Zr$_{Ti}$ in a sheet of titanium(II) chloride (substitution level 1/12) was studied in rMS-RPBEl, where its calculated largest spacing between adjacent energy levels near the Fermi level equals 1.008 eV and its calculated electronic gap between occupied and empty levels equals 1.008 eV. Within AK13, orthorhombic copper bismuth selenide (CuBiSe$_{2}$) [No. 62] is found to have a calculated largest spacing between adjacent energy levels near the Fermi level of 0.773 eV and a calculated electronic gap between occupied and empty levels of 0.773 eV. Co substituting for Cu in Cu2ZnSnS4 [I-42m] (1 in 8) was studied in sX-LDA (remark: doubtful: the moment doesn't fit the electron count, so bands are partly filled on this k-mesh), where its calculated largest spacing between adjacent energy levels near the Fermi level equals 1.112 eV, its calculated electronic gap between occupied and empty levels equals 0.000 eV, its net μ$_{spin}$ per cell equals 2.75 μ_B and its highest spin moment of any atom equals 2.763 μ_B. S substituting for O (site 1 of 3) in Rb2MoO4 [C2/m] (1 in 16) was studied in HSE06@PBE, where its calculated largest spacing between adjacent energy levels near the Fermi level equals 4.742 eV and its calculated electronic gap between occupied and empty levels equals 4.742 eV. A neutral Se vacancy (next to 3 Hf) in Hf2SnSe6 [C2/m] (27-atom cell) was studied in HSE06+D3(BJ), where its calculated largest spacing between adjacent energy levels near the Fermi level equals 0.749 eV and its calculated electronic gap between occupied and empty levels equals 0.000 eV. Within HSE06, In3GaP2As2 [R3m] is found to have a calculated largest spacing between adjacent energy levels near the Fermi level of 0.674 eV and a calculated electronic gap between occupied and empty levels of 0.674 eV. Within mBEEF, the neutral point defect V_Li in tetragonal F3Li2Rb [I4/mmm] (30-site supercell) is found to have a calculated largest spacing between adjacent energy levels near the Fermi level of 8.634 eV and a calculated electronic gap between occupied and empty levels of 0.000 eV. trigonal Na$_{2}$CdSTe [No. 156] was studied in r2SCAN, where its calculated largest spacing between adjacent energy levels near the Fermi level equals 1.906 eV and its calculated electronic gap between occupied and empty levels equals 1.906 eV. Pb$_{Si}$ in orthorhombic MgCu$_{2}$SiS$_{4}$ [No. 31] (substitution level 1/4) was studied in DD-r2SCANH, where its calculated largest spacing between adjacent energy levels near the Fermi level equals 1.879 eV and its calculated electronic gap between occupied and empty levels equals 1.879 eV. As measured, undoped MgCu2SiS4 (Pmn21) has a band gap of 3.2 eV (powder, UV/Vis/NIR diffuse reflectance). Within r2SCAN0, rhombohedral HfSn$_{2}$S$_{3}$Se$_{3}$ [No. 146] is found to have a calculated largest spacing between adjacent energy levels near the Fermi level of 2.060 eV and a calculated electronic gap between occupied and empty levels of 2.060 eV. cubic cesium barium iridium hydride (CsBaIrH$_{6}$) [No. 216] was studied in DD-RSH-CAM, where its calculated largest spacing between adjacent energy levels near the Fermi level equals 5.721 eV and its calculated electronic gap between occupied and empty levels equals 5.721 eV. Within HSE06, neutral V$_{Br}$ in cubic Na$_{4}$BrI$_{3}$ [No. 221] (32-atom supercell) is found to have a calculated largest spacing between adjacent energy levels near the Fermi level of 3.787 eV, a calculated electronic gap between occupied and empty levels of 0.339 eV, a net μ$_{spin}$ per cell of 1 μ_B and a highest spin moment of any atom of 0.008 μ_B. SiSSe [Cmmm] was studied in HSE06+D3(BJ), where its calculated largest spacing between adjacent energy levels near the Fermi level equals 3.054 eV and its calculated electronic gap between occupied and empty levels equals 3.054 eV. Fe$_{Nb}$ in monoclinic lanthanum orthoniobate (substitution level 1/4) was studied in r2SCAN, where its calculated largest spacing between adjacent energy levels near the Fermi level equals 0.920 eV and its calculated electronic gap between occupied and empty levels equals 0.876 eV. As measured, undoped LaNbO4 (monoclinic fergusonite, C2/c) has a band gap of 4.35 eV (powder, UV-vis diffuse reflectance). Br substituting for Te in NaLiTe [Pnma] (1 in 8) was studied in HSE06, where its calculated largest spacing between adjacent energy levels near the Fermi level equals 2.559 eV and its calculated electronic gap between occupied and empty levels equals 0.000 eV. Within HSE06, Sr2AsCl [R-3m] is found to have a calculated largest spacing between adjacent energy levels near the Fermi level of 2.026 eV and a calculated electronic gap between occupied and empty levels of 2.026 eV. Within HSE06, Ta$_{Zr}$ in cubic MgZrIrAl intermetallic [No. 216] (substitution level 1/8) is found to have a calculated largest spacing between adjacent energy levels near the Fermi level of 1.229 eV and a calculated electronic gap between occupied and empty levels of 0.000 eV. Within r2SCAN+rVV10, Au$_{Cu}$ in stannite copper zinc tin selenide (substitution level 1/8) is found to have a calculated largest spacing between adjacent energy levels near the Fermi level of 0.242 eV and a calculated electronic gap between occupied and empty levels of 0.000 eV. When undoped Cu2ZnSnSe4 (kesterite) is measured, the band gap is 1.0 eV (direct). Within MS-PBEl, As$_{S}$ (site 2 of 2) in tetragonal Cd$_{4}$S$_{3}$Te [No. 115] (substitution level 1/12) is found to have a calculated largest spacing between adjacent energy levels near the Fermi level of 0.858 eV and a calculated electronic gap between occupied and empty levels of 0.000 eV. A neutral Te-on-Hg antisite (site 3 of 5) in CdHg5Se2Te4 [Cm] (36-atom cell) was studied in HSE06, where its calculated largest spacing between adjacent energy levels near the Fermi level equals 0.267 eV and its calculated electronic gap between occupied and empty levels equals 0.267 eV. β-lithium orthophosphate [No. 31] was studied in HSE06, where its calculated largest spacing between adjacent energy levels near the Fermi level equals 8.025 eV and its calculated electronic gap between occupied and empty levels equals 8.025 eV. In the lab, Li3PO4 (γ, Pnma) shows a band gap of 8.0 eV (single crystal). Within DD-r2SCANH, Ir$_{Sr}$ in tetragonal strontium titanium trioxide [No. 140] (substitution level 1/8) is found to have a calculated largest spacing between adjacent energy levels near the Fermi level of 2.880 eV, a calculated electronic gap between occupied and empty levels of 2.880 eV, a net μ$_{spin}$ per cell of 3 μ_B and a highest spin moment of any atom of 2.245 μ_B. As measured, undoped SrTiO3 (perovskite, I4/mcm) has a band gap of 3.22 eV (single crystal, 8 K, photoluminescence). Within PBEsol+D3, monoclinic mercury zinc sulfide (Hg$_{3}$Zn$_{2}$S$_{5}$) [No. 8] is found to have a calculated largest spacing between adjacent energy levels near the Fermi level of 0.209 eV and a calculated electronic gap between occupied and empty levels of 0.209 eV. Within r2SCAN, neutral V$_{Ga}$ (site 1 of 2) in triclinic MnGa$_{2}$S$_{3}$Te [No. 1] (35-atom supercell) is found to have a calculated largest spacing between adjacent energy levels near the Fermi level of 0.883 eV and a calculated electronic gap between occupied and empty levels of 0.000 eV. Within B3PW91, cubic calcium lutetium oxide (CaLu$_{2}$O$_{4}$) [No. 227] is found to have a calculated largest spacing between adjacent energy levels near the Fermi level of 5.768 eV and a calculated electronic gap between occupied and empty levels of 5.768 eV. Within DD-RSH-CAM, wolframite-type ScNbO4 [P2/c] is found to have a calculated largest spacing between adjacent energy levels near the Fermi level of 6.294 eV and a calculated electronic gap between occupied and empty levels of 6.294 eV. As measured, it has a band gap of 4.8 eV (monoclinic wolframite-type, powder, UV-vis diffuse reflectance). Within r2SCAN+D3(BJ), In substituting for Ca in Ca2Nb2O7 [C2/m] (1 in 6) is found to have a calculated largest spacing between adjacent energy levels near the Fermi level of 4.108 eV and a calculated electronic gap between occupied and empty levels of 0.000 eV. In the lab, undoped Ca2Nb2O7 (phase not stated) shows a band gap of 4.3 eV (powder). Within PBEsol, neutral Sn$_{i}$ in cubic cadmium tin oxide (Cd$_{6}$SnO$_{8}$) [No. 225] (30-atom supercell) is found to have a calculated largest spacing between adjacent energy levels near the Fermi level of 0.415 eV and a calculated electronic gap between occupied and empty levels of 0.000 eV. A neutral N vacancy in AcZn2PN4 [I-42m] (32-atom cell) was studied in HSE06, where its calculated largest spacing between adjacent energy levels near the Fermi level equals 1.876 eV and its calculated electronic gap between occupied and empty levels equals 0.000 eV. Within HSE06, a neutral Zn vacancy in Rb2CdZn2S4 [C2/m] (36-atom cell) (remark: doubtful: the moment doesn't fit the electron count, so bands are partly filled on this k-mesh) is found to have a calculated largest spacing between adjacent energy levels near the Fermi level of 2.746 eV, a calculated electronic gap between occupied and empty levels of 0.000 eV, a net μ$_{spin}$ per cell of 1 μ_B and a highest spin moment of any atom of 0.392 μ_B. Within HSEsol, a neutral Se-on-S antisite (site 1 of 2) in Pb6S2Se3Te [P3m1] (36-atom cell) is found to have a calculated largest spacing between adjacent energy levels near the Fermi level of 0.779 eV and a calculated electronic gap between occupied and empty levels of 0.779 eV. Within DD-RSH-CAM, a neutral Ga vacancy in CaGa2O4 [Fd-3m] (28-atom cell) is found to have a calculated largest spacing between adjacent energy levels near the Fermi level of 1.841 eV, a calculated electronic gap between occupied and empty levels of 1.594 eV, a net μ$_{spin}$ per cell of 3 μ_B and a highest spin moment of any atom of 0.609 μ_B.